At the PBEsol level, HfWC2 in P-3m1 shows a calculated energy gap of 0.0 eV.

According to PW91, cadmium germanium nitride in R-3m has a calculated energy gap of 0.4 eV.

At the PBEsol level, rock salt magnesium sulfide in Fm-3m (at 5 GPa) shows a calculated energy gap of 2.8 eV.

At the PBE level, aluminum antimonide (uniaxially strained by +1.5% along [001]) shows a calculated energy gap of 1.2 eV. In the lab, unstrained AlSb (zincblende, F-43m) shows a band gap of 1.6 eV (0 K).

According to r²SCAN, Pd2Ti in I4/mmm has a calculated energy gap of 0.0 eV.

At the HSE06@PBE level, In2AlP3 in Imm2 shows a calculated energy gap of 2.1 eV.

At the LDA level, ZnKP in P63/mmc shows a calculated energy gap of 0.9 eV.

At the HSE06@PBE level, Li3Sb in Fm-3m shows a calculated energy gap of 1.2 eV. In experiments on Li3Sb (Fm-3m), the band gap is 1.25 eV (β).

At the vdW-DF-cx level, TiHf2N3 in P-3m1 shows a calculated energy gap of 0.0 eV.

At the vdW-DF level, collapsed tetragonal Ca122 shows a calculated energy gap of 0.0 eV.

At the HSE06@PBE level, rock salt strontium sulfide in Fm-3m (at 2 GPa) shows a calculated energy gap of 3.4 eV. In experiments on SrS (rock salt, Fm-3m) at ambient pressure, the band gap is 4.3 eV (indirect).

According to r²SCAN, AuHf2 in I4/mmm ((001) biaxial strain, ε = +0.8%) has a calculated energy gap of 0.0 eV.

According to HSE06@PBE, γ-lithium metaborate ((001) biaxial strain, ε = +0.75%) has a calculated energy gap of 9.2 eV. As measured, unstrained LiBO2 (P21/c) has an optical gap of 7.56 eV (vacuum-UV transmission cutoff).

At the LDA level, cubic aluminum phosphide shows a calculated energy gap of 1.4 eV. As measured, it has a band gap of 2.43 eV.

According to r²SCAN, RuGe2 in I4/mmm has a calculated energy gap of 0.0 eV.

At the HSE06@PBE level, AlB2N3 in I-4m2 ((100) biaxial strain, ε = +1%) shows a calculated energy gap of 4.4 eV.

According to HSE06@PBE, O3-NaRhO2 in R-3m (-4.5% biaxial strain in the (0001) plane) has a calculated energy gap of 3.3 eV. Experiment gives unstrained NaRhO2 (R-3m) a band gap of 1.8 eV (298 K, UV-vis diffuse reflectance).

According to PBEsol, hexagonal-diamond germanium in P63/mmc (starting from the lonsdaleite prototype) has a calculated energy gap of 0.0 eV.

According to PBE0@PBE, calcite-type gallium borate has a calculated energy gap of 6.8 eV.

At the HSE06@PBE level, zinc-blende InP in F-43m (-1% biaxial strain in the (111) plane) shows a calculated energy gap of 1.4 eV. In experiments on unstrained InP (sphalerite, F-43m), the band gap is 1.35 eV (at Γ).

According to LDA, 211 MAX phase AlTi2C ((0001) in-plane biaxial strain of +2%, no out-of-plane cell relaxation) has a calculated energy gap of 0.0 eV. When unstrained AlTi2C (MAX phase, P63/mmc) is measured, the band gap is 0 eV (a metal, no gap).

According to HSE06@PBE, wurtzite AlN in P63mc (-2.25% biaxial strain in the (0001) plane, other dimensions held) has a calculated energy gap of 6.1 eV. When unstrained AlN (2H, P63mc) is measured, the band gap is 6.2 eV (300 K).

According to mBJ, wurtzite ZnO in P63mc (+0.75% uniaxial strain along [0001]) has a calculated energy gap of 2.6 eV. Measurements on unstrained ZnO (wurtzite, P63mc) find a band gap of 3.37 eV.

At the LDA level, MgCu2-type Zn2Zr (uniaxially strained by -1% along [001]) shows a calculated energy gap of 0.0 eV. Experiment gives unstrained Zn2Zr (Fd-3m) a band gap of 0 eV (a metal, no gap).

At the LDA level, antifluorite rubidium telluride shows a calculated energy gap of 1.8 eV. In experiments on Rb2Te (phase not stated), the band gap is 3.3 eV.

According to HSE06@PBE, HgBeS2 in R3m (uniaxially strained by +3.6% along [0001]) has a calculated energy gap of 1.5 eV.

At the PBEsol level, MoC2 in P6/mmm (cell parameters taken from MoB2) shows a calculated energy gap of 0.0 eV.

According to PBE, ZnCdTe2 in R3m has a calculated energy gap of 0.7 eV.

According to HSE06@PBE, chalcopyrite silver aluminum telluride has a calculated energy gap of 2.0 eV. Measurements on it find a band gap of 2.2 eV (chalcopyrite).

At the r²SCAN level, hexagonal potassium antimonide shows a calculated energy gap of 0.8 eV. As measured, K3Sb (P63/mmc) has a band gap of 1.1 eV (hexagonal, Na3As type, n-type).

At the PBE0@PBE level, CaC2-I in I4/mmm (+3% uniaxial strain along [110], other dimensions held) shows a calculated energy gap of 3.5 eV.

According to GW (G0W0 from PBE), 2H-silicon carbide in P63mc ((10-10) biaxial strain, ε = -1%) has a calculated energy gap of 3.1 eV. Measurements on unstrained SiC (2H, P63mc) find a band gap of 3.2 eV.